* ordered AlP0.375As0.625 [Pm], -1.2% uniaxial strain along [001]: DFT-PBEsol (remark: doubtful) static dielectric constant 11.1
* Ga2PAs [P-4m2], +1% biaxial strain in the (100) plane: DFT (r2SCAN) static dielectric constant 12.6
* ordered Ge0.5Si0.5S2 [P-4m2]: PBE+D3(BJ) static dielectric constant 8.6
* reidite (ZrSiO4) [I41/a], +2% biaxial strain in the (100) plane: DFT-PBEsol static dielectric constant 16.3 [experiment: unstrained ZrSiO4 (phase not stated): static permittivity 12.5 (approximate value)]
* ordered In0.25Al0.75Sb [Pmm2], -2.25% biaxial strain in the (100) plane: DFT-PBE (remark: doubtful) static dielectric constant 15.3
* PbF2 [Fm-3m], -3% biaxial strain in the (111) plane: DFT-PBEsol static dielectric constant 24.5 [experiment: unstrained PbF2 (cubic, Fm-3m): static permittivity 29.3]
* LiCaAlF6 [P-31c]: DFT-PBE static dielectric constant 6.8
* Zn2SSe [P3m1]: DFT-PBE static dielectric constant 9.9
* OII-HfO2, at 3 GPa: DFT-PBE static dielectric constant 26.9 [experiment: HfO2 (phase not stated) at ambient pressure: static permittivity 25 (298 K)]
* CsP4F13 [I-4], on the lattice of CsAs4F13: DFT-PBEsol static dielectric constant 9.1
* Ge3N4 [P31c]: DFT (LDA) static dielectric constant 9.6 [experiment: Ge3N4 (amorphous): static permittivity 8 (film, vapor deposited, average over growth temperatures)]
* K2NaAlF6 [Fm-3m], -2.25% biaxial strain in the (111) plane: DFT-PBEsol static dielectric constant 6.8
* AgI [F-43m]: DFT-PBE static dielectric constant 7.4 [experiment: static permittivity 10 (sphalerite)]
* Ge2SnSiO8 [Pmmm]: DFT-PBEsol static dielectric constant 17.3
* SrAg2O2 [I4_1/amd]: DFT-PBEsol static dielectric constant 29.9
* VCoSi [F-43m], -1% biaxial strain in the (001) plane: DFT-PBEsol (remark: doubtful) static dielectric constant 42.0
* nitratine (NaNO3), +0.75% biaxial strain in the (0001) plane: DFT-PBEsol static dielectric constant 5.5 [experiment: unstrained NaNO3 (R-3c): static permittivity 5.2 (293 K)]
* monoclinic KO3Cl [P2_1/m]: DFT-PBEsol static dielectric constant 5.1 [experiment: static permittivity 5.1 (295 K, dielectric measurement at 2 MHz)]
* rhombohedral BaTiO3 [R3m]: DFT (LDA) (remark: doubtful) static dielectric constant 75.4 [experiment: static permittivity 500 (trigonal perovskite, 173 to 203 K, approximate, below 100 MHz)]
* zinc blende CuI: DFT-PBE (remark: doubtful) static dielectric constant 8.1 [experiment: static permittivity 6.5 (experimental value quoted from Hanson et al.)]
* ordered Mg0.5Zn0.5O [R-3m], -3% uniaxial strain along [0001]: DFT-PBEsol static dielectric constant 15.1
* TiSiO4 [Cmmm]: DFT-PBEsol (remark: doubtful) static dielectric constant 103.2 [experiment: Ti0.5Si0.5O2 (alloy): static permittivity 23 (sol-gel film calcined at 600 C, 0.5 kHz to 13 MHz, approximate)]
* tetragonal ZrOS, +2% biaxial strain in the (001) plane: DFT (r2SCAN) static dielectric constant 24.3
* ordered Zr0.5Ti0.5O2 [P2_12_12], -1% biaxial strain in the (010) plane: DFT-PBE static dielectric constant 96.3 [experiment: unstrained Zr0.5Ti0.5O2 (Pbcn): static permittivity 39 (ceramic)]